With AM05, we obtain for Tl12Mn in Im-3, No. 204 a theoretical VBM–CBM gap of 0.00 eV. With PET-OMat-S (machine-learned potential), we obtain for ordered In0.4Al0.6N in R-3m, No. 166 (at 7.5 GPa) a mean atomic volume of 9.9 A^3/atom. Calculations on Au6Pd in P4/mmm with r²SCAN+rVV10 yield a mean atomic volume of 18.1 A^3/atom. Calculations on CuSnGe in F-43m, No. 216 with r²SCAN yield a compression modulus of 83 GPa. With PBEsol+SOC, we obtain for MnSiO3 in R-3, No. 148 (remark: doubtful) an electron effective mass of 8.57 m_0. With mBJ, we obtain for B3N2P in I-4m2, No. 119 an electron effective mass of 0.49 m_0. Calculations on Sc2HfIr2 in P-3m1 with PBEsol yield a lowest q = 0 optical phonon frequency ν_opt (minus sign if imaginary) of 122.2 cm⁻¹. Calculations on Heusler SnFeCo2 in Fm-3m, No. 225 with r²SCAN yield a lowest q = 0 optical phonon frequency ν_opt (minus sign if imaginary) of 181.1 cm⁻¹. With r²SCAN+SOC, we obtain for SnThCs2S4 in P2/m, No. 10 a mean atomic volume of 31.7 A^3/atom. With r²SCAN, we obtain for CoFeSrSi2 in I-4m2, No. 119 (+2.25% biaxial strain in the (001) plane, other dimensions held) (remark: without LO-TO splitting) a maximum zone-center phonon frequency (no LO-TO splitting) of 397 cm⁻¹. Calculations on CoNiCu10 in C2/m with LDA yield a heat of formation of 0.06 eV/atom. With PET-MAD-S 1.6+D3(BJ) (machine-learned potential), we obtain for ordered Sr0.75Ca0.25Se2 in P2, No. 3 (+1.6% uniaxial strain along [001]) a lowest q = 0 optical phonon frequency ν_opt (minus sign if imaginary) of 51.17 cm⁻¹. Calculations on Ga3NP2 in P63mc, No. 186 with PBEsol (remark: without LO-TO splitting) yield a maximum zone-center phonon frequency (no LO-TO splitting) of 587 cm⁻¹. Calculations on TeSe2 in C2, No. 5 (+0.8% uniaxial strain along [010]) with optB86b-vdW (remark: doubtful: it relaxed to a cell whose proportions differ from the given one's by over 8%) yield a mean atomic volume of 27.5 A^3/atom. With TM, we obtain for D022 VAl3 in I4/mmm (+6.75% shear strain between [100] and [001]) an average DOS within approximately ±0.2 eV of the Fermi level of 0.236 states/eV per atom, a mean Fermi speed of 2.005 10⁵ m/s, a strain-induced change in total energy of 23.40 meV atom⁻¹ and a shear stress of 7.817 GPa. Calculations on Nb2TaSi6 in C222, No. 21 with MACE-MPA-0 (machine-learned potential) yield a lowest q = 0 optical phonon frequency ν_opt (minus sign if imaginary) of 132.3 cm⁻¹. Calculations on TiN in P-6m2, No. 187 (on the lattice of MoN) with r²SCAN yield an average DOS within approximately ±0.2 eV of the Fermi level of 0.247 states/eV per atom, a mean Fermi speed of 3.517 10⁵ m/s, a spin polarization ratio near the Fermi energy of 3.07 % and a largest local magnetic moment (spin contribution) of 0.613 μB. With PBEsol, we obtain for InCuAg2 in Pmmm, No. 47 a compression modulus of 112 GPa. With AM05, we obtain for Pt4V3Ta in I4/mmm, No. 139 (remark: doubtful: it includes the strain energy of another functional's geometry) a heat of formation of -0.59 eV/atom. Calculations on NbHfF6 in Fm-3m, No. 225 with LDA (remark: doubtful: a missing or small moment may come from starting with too little spin, or none) yield an average DOS within approximately ±0.2 eV of the Fermi level of 1.127 states/eV per atom. Calculations on Sc3Cu3SiSe8 in P-4, No. 81 with r²SCAN+SOC yield a heat of formation of -1.00 eV/atom. Calculations on Rh2LaSrN2 in P-4m2, No. 115 with PET-OMat-S (machine-learned potential) yield a G_Hill of 43.65 GPa, an aggregate Young's modulus Y (VRH) of 114.9 GPa, a C11 of 275.5 GPa, a C12 of 72.05 GPa, a C13 of 51.45 GPa and a C33 of 118.3 GPa. With r²SCAN, we obtain for GeSiS2Se2 in C2 (remark: without LO-TO splitting) a maximum zone-center phonon frequency (no LO-TO splitting) of 517 cm⁻¹. With LDA, we obtain for TiCo2Ga in Fm-3m a mean atomic volume of 11.5 A^3/atom. Experimentally, it has a volume of 12.50 Å³/atom (diffraction). With r²SCAN, we obtain for GeSi2 in Imma, No. 74 (+0.5% uniaxial strain along [010]) (remark: without LO-TO splitting) a maximum zone-center phonon frequency (no LO-TO splitting) of 502 cm⁻¹. With r²SCAN, we obtain for ZnAgNi2 in P4/mmm, No. 123 (at 6 GPa) a theoretical VBM–CBM gap of 0.00 eV. Calculations on Mg4CsPAs2 in P4/mmm, No. 123 (at 4.5 GPa) with HSE06 (remark: without LO-TO splitting) yield a maximum zone-center phonon frequency (no LO-TO splitting) of 346 cm⁻¹. With PBEsol, we obtain for CdZn2SSe2 in Cm (+3% uniaxial strain along [100]) (remark: without LO-TO splitting) a maximum zone-center phonon frequency (no LO-TO splitting) of 288 cm⁻¹. Calculations on Nb6IrPt in Pm-3 with PET-OMAD-S (machine-learned potential) yield a heat of formation of -0.42 eV/atom. With r²SCAN, we obtain for trigonal Mg3Sb2 (+1.5% uniaxial strain along [0001]) (remark: without LO-TO splitting) a maximum zone-center phonon frequency (no LO-TO splitting) of 248 cm⁻¹. Calculations on SnTeHBr in R3m, No. 160 with r²SCAN+D3(BJ) yield a lowest q = 0 optical phonon frequency ν_opt (minus sign if imaginary) of 23.16 cm⁻¹. Calculations on ordered SrGe0.5Si0.5N2 in I-4, No. 82 (on the lattice of Ca2GeSiN4) with r²SCAN yield an average nearest-neighbor distance of 1.924 angstrom and a ⟨dNN⟩ (Sr site, 4-fold coordination) of 2.482 angstrom.